Calculated properties

TbNbO4 in C2/c
functional: r²SCAN
mean linear thermal expansion coefficient at 300 K within the full quasi-harmonic approximation (r2SCAN): 10.5 10⁻⁶/K
fraction of the positive contribution to thermal expansion canceled by modes with negative Grüneisen parameters at 300 K (r2SCAN): 0.0 %

tetragonal Eu2MgSi2O7 in P-421m, tetragonal
functional: r²SCAN
mean linear thermal expansion coefficient at 300 K within the full quasi-harmonic approximation (r2SCAN): 9.5 10⁻⁶/K
fraction of the positive contribution to thermal expansion canceled by modes with negative Grüneisen parameters at 300 K (r2SCAN): 0.0 %

chalcopyrite LiInS2 in I-42d, tetragonal
functional: r2SCAN, fully quasi-harmonic
mean linear thermal expansion coefficient at 300 K within the full quasi-harmonic approximation (r2SCAN): 10.7 10⁻⁶/K
experimental value: LiInS2 (orthorhombic wurtzite-type (beta-NaFeO2 type), Pna21): linear thermal expansion coefficient 16.4 10⁻⁶/K (single crystal, along b, 293 K, absolute interferometric dilatometry)

antifluorite Na2S in Fm-3m, cubic
functional: r2SCAN, fully quasi-harmonic
mean linear thermal expansion coefficient at 300 K within the full quasi-harmonic approximation (r2SCAN): 28.6 10⁻⁶/K

SrHCl in P4/nmm
functional: r2SCAN, fully quasi-harmonic
mean linear thermal expansion coefficient at 300 K within the full quasi-harmonic approximation (r2SCAN): 23.8 10⁻⁶/K

orthorhombic YRu2B2 in Fddd, orthorhombic
functional: r²SCAN
mean linear thermal expansion coefficient at 300 K within the full quasi-harmonic approximation (r2SCAN): 5.4 10⁻⁶/K
proportion of the expansion from positive-γ modes canceled by negative-γ modes at 300 K in r²SCAN: 1 %

SrZn2Ge2O7 in Cmcm
functional: r²SCAN
mean linear thermal expansion coefficient at 300 K within the full quasi-harmonic approximation (r2SCAN): 1.4 10⁻⁶/K
fraction of the positive contribution to thermal expansion canceled by modes with negative Grüneisen parameters at 300 K (r2SCAN): 67 %
minimum axial CTE at 300 K (r2SCAN): -8.5 10⁻⁶/K

orthorhombic TbFeC2 in Amm2, orthorhombic
functional: r²SCAN
mean linear thermal expansion coefficient at 300 K within the full quasi-harmonic approximation (r2SCAN): 7.0 10⁻⁶/K
fraction of the positive contribution to thermal expansion canceled by modes with negative Grüneisen parameters at 300 K (r2SCAN): 0.0 %

cubic TmNi4In in F-43m, cubic
functional: r²SCAN
mean linear thermal expansion coefficient at 300 K within the full quasi-harmonic approximation (r2SCAN): 12.7 10⁻⁶/K
fraction of the positive contribution to thermal expansion canceled by modes with negative Grüneisen parameters at 300 K (r2SCAN): 0.0 %

Ba3Ho4O9 in R-3c
functional: r²SCAN
mean linear thermal expansion coefficient at 300 K within the full quasi-harmonic approximation (r2SCAN): 9.2 10⁻⁶/K
fraction of the positive contribution to thermal expansion canceled by modes with negative Grüneisen parameters at 300 K (r2SCAN): 3 %

tetragonal Li2B4O7 in I41cd, tetragonal
functional: r²SCAN
mean linear thermal expansion coefficient at 300 K within the full quasi-harmonic approximation (r2SCAN): -1.5 10⁻⁶/K
fraction of the positive contribution to thermal expansion canceled by modes with negative Grüneisen parameters at 300 K (r2SCAN): 136 %
experimental value: linear thermal expansion coefficient 3.7 10⁻⁶/K (single crystal, along c, 293 to 308 K)

tetragonal ThPtSi in I41md, tetragonal
functional: r²SCAN
mean linear thermal expansion coefficient at 300 K within the full quasi-harmonic approximation (r2SCAN): 8.3 10⁻⁶/K
proportion of the expansion from positive-γ modes canceled by negative-γ modes at 300 K in r²SCAN: 0.0 %

Zr3Nb6Ge2C7 in R-3m
functional: r²SCAN
mean linear thermal expansion coefficient at 300 K within the full quasi-harmonic approximation (r2SCAN): 7.0 10⁻⁶/K
proportion of the expansion from positive-γ modes canceled by negative-γ modes at 300 K in r²SCAN: 0.0 %

RuSbAs in Pmn21
functional: r2SCAN, fully quasi-harmonic
mean linear thermal expansion coefficient at 300 K within the full quasi-harmonic approximation (r2SCAN): 7.2 10⁻⁶/K

La4PdTl12 in Im-3m
functional: r²SCAN
mean linear thermal expansion coefficient at 300 K within the full quasi-harmonic approximation (r2SCAN): 23.5 10⁻⁶/K
proportion of the expansion from positive-γ modes canceled by negative-γ modes at 300 K in r²SCAN: 0.0 %

orthorhombic Eu3ErGa2 in Pmc21, orthorhombic
functional: r²SCAN
mean linear thermal expansion coefficient at 300 K within the full quasi-harmonic approximation (r2SCAN): 15.1 10⁻⁶/K
fraction of the positive contribution to thermal expansion canceled by modes with negative Grüneisen parameters at 300 K (r2SCAN): 4 %
r2SCAN adiabatic barocaloric coefficient dT/dp at 300 K: 9.1 K/GPa

cubic Zr4Ni4Pb3Bi in P-43m, cubic
functional: r²SCAN
mean linear thermal expansion coefficient at 300 K within the full quasi-harmonic approximation (r2SCAN): 9.9 10⁻⁶/K
fraction of the positive contribution to thermal expansion canceled by modes with negative Grüneisen parameters at 300 K (r2SCAN): 0.0 %

NdCo2B2 in P21/c
functional: r²SCAN
mean linear thermal expansion coefficient at 300 K within the full quasi-harmonic approximation (r2SCAN): 6.6 10⁻⁶/K
fraction of the positive contribution to thermal expansion canceled by modes with negative Grüneisen parameters at 300 K (r2SCAN): 0.0 %

hexagonal Ti3Mo2Si3C in P63/mcm, hexagonal
functional: r²SCAN
mean linear thermal expansion coefficient at 300 K within the full quasi-harmonic approximation (r2SCAN): 6.9 10⁻⁶/K
proportion of the expansion from positive-γ modes canceled by negative-γ modes at 300 K in r²SCAN: 0.0 %

Co2AlSi in Fm-3m
functional: r²SCAN
mean linear thermal expansion coefficient at 300 K within the full quasi-harmonic approximation (r2SCAN): 9.9 10⁻⁶/K
fraction of the positive contribution to thermal expansion canceled by modes with negative Grüneisen parameters at 300 K (r2SCAN): 0.0 %

Li5NdB16O28 in P1
functional: r²SCAN
mean linear thermal expansion coefficient at 300 K within the full quasi-harmonic approximation (r2SCAN): 5.1 10⁻⁶/K
fraction of the positive contribution to thermal expansion canceled by modes with negative Grüneisen parameters at 300 K (r2SCAN): 13 %

CaPb3Te4 in Pm-3m
functional: r2SCAN, fully quasi-harmonic
mean linear thermal expansion coefficient at 300 K within the full quasi-harmonic approximation (r2SCAN): 25.1 10⁻⁶/K

Ag7Sn in P-6m2
functional: r²SCAN
mean linear thermal expansion coefficient at 300 K within the full quasi-harmonic approximation (r2SCAN): 26.8 10⁻⁶/K
fraction of the positive contribution to thermal expansion canceled by modes with negative Grüneisen parameters at 300 K (r2SCAN): 0.0 %
product of the modulus of elasticity E and the squared mean coefficient of linear thermal expansion at 300 K from r²SCAN: 36.0 J/(m³ K²)

BaTb2NiO5 in Immm
functional: r²SCAN
mean linear thermal expansion coefficient at 300 K within the full quasi-harmonic approximation (r2SCAN): 12.1 10⁻⁶/K
fraction of the positive contribution to thermal expansion canceled by modes with negative Grüneisen parameters at 300 K (r2SCAN): 0.0 %